DFT results

When the (11-20) surface of CdInAlO4 (space group R3m) (8.3 Å film) is calculated with DFT-PBEsol, the E_vac − E_CBM is 4.71 eV.

We ran HSE06@PBE on a (11-20) slab of AlIn2P2As (space group P3m1) (thickness t = 8.3 Å) and found that its calculated VBM–CBM gap is 2.01 eV.

When Br substituting for S (site 3 of 3) in Mo4S3Te5 (space group Pm) (1 in 6) is calculated with optB88-vdW, the calculated largest spacing between adjacent energy levels near the Fermi level is 0.558 eV and the calculated occupied-unoccupied gap is 0.000 eV.

When a (010) slab of TaLaO4 (space group C2/c) (thickness t = 17.1 Å) is calculated with DFT (LDA), the IP is 7.19 eV.

We ran MACE-MPA-0+D3(BJ) (machine-learned potential) on a (11-20) slab of HgMgO2 (space group P3m1) (thickness t = 8.4 Å) and found that its surface energy γ is 0.72 J/m^2.

When a (110) slab of AlRu2Nb (space group Fm-3m) (thickness t = 4.3 Å) is calculated with DFT (LDA), the density of states N(E) averaged over approximately EF ± 0.2 eV is 0.815 states/eV per atom.

When GeSi5 (space group P2/m) is calculated with DFT-PBEsol, the lattice parameter along the a axis is 5.469 angstrom, the cell length b is 3.876 angstrom, the c-axis lattice parameter is 11.63 angstrom, the mass density is 2.869 g/cm3, the avg. NN distance rNN is 2.361 angstrom and the angle β between the conventional lattice vectors a and c is 90.03 deg.

We ran DFT-PBEsol on the neutral V_O defect in sinoite (Si2N2O) (40-atom supercell, referenced to the pure elements) (remark: doubtful) and found that its E_f is 5.57 eV.

When CdHgSe2 (space group P3m1) is calculated with DFT-PBE (remark: doubtful: it includes the strain energy of another functional's geometry), the heat of formation is -0.45 eV per atom.

We ran DFT (LDA) on AlGa3As4 (space group Cm) and found that its min. internuclear distance is 2.431 angstrom.

We ran DFT (LDA) on the neutral V_S defect (site 3 of 3) in Mo4Se4TeS3 (space group Cm) (supercell size: 24 atoms) and found that its calculated occupied-unoccupied gap is 0.000 eV.

We ran DFT (LDA) on K3P (space group P63/mmc) and found that its lattice parameter along the a axis is 5.490 angstrom and its c-axis lattice parameter is 9.704 angstrom. In the lab, it shows a = 5.691, c = 10.05 Å (powder, X-ray diffraction).

We ran PBE+rVV10L on the neutral V_Mo defect (next to 6 S) in Mo2S3Se (space group P-3m1) (36-atom supercell, referenced to the pure elements) (remark: doubtful: it includes the strain energy of another functional's geometry) and found that its E_f is 6.72 eV.

When a (100) slab of Ti4ZrHfN6 (space group C2/m) (thickness t = 13.8 Å) is calculated with DFT-r2SCAN, the density of states N(E) averaged over approximately EF ± 0.2 eV is 0.365 states/eV per atom.

When the Ag_Ni defect (site 1 of 2) in Ni3CoSi8 (space group Cmmm) (site fraction 1/6) is calculated with SevenNet-l3i5 (machine-learned potential), the ΔE_sub is 3.18 eV.

When the P_C defect (site 3 of 4) in Ta5Zr2C7 (space group C2/m) (site fraction 1/21) is calculated with DFT-PBE, the density of states N(E) averaged over approximately EF ± 0.4 eV is 0.300 states/eV per atom.

We ran DFT-PBEsol on Al2BiScO6 (space group P42/mcm) and found that its calculated VBM–CBM gap is 2.46 eV.

When AuCsI2Cl (space group I4/mmm) is calculated with DFT-r2SCAN (remark: doubtful: it includes the strain energy of another functional's geometry), the heat of formation is -1.07 eV per atom.

We ran DFT-PBEsol on NaLi2Sb (space group P63mc) and found that its compression modulus is 26 GPa.

When a (010) slab of Cd4MgSTe4 (space group Cm) (thickness t = 4.6 Å) is calculated with DFT (LDA), the IP is 5.86 eV.

When ZnCa3O4 (space group P-43m) is calculated with MACE-MPA-0 (machine-learned potential), the compression modulus is 74 GPa.

We ran DFT (LDA) on a (100) slab of collapsed tetragonal Fe2CaAs2 (space group I4/mmm) (thickness t = 5.9 Å) (remark: doubtful) and found that its surface energy γ is 1.90 J/m^2.

We ran DFT-r2SCAN on the (110) surface of CrAu4 (space group I4/m) (9.3 Å film) and found that its net magnetic moment μ is 0.83 μ_B/atom.

When a (111) slab of Rb2S (thickness ~9 Å, K replacing the outermost Rb atoms) is calculated with WC, the E_vac − E_CBM is 0.72 eV.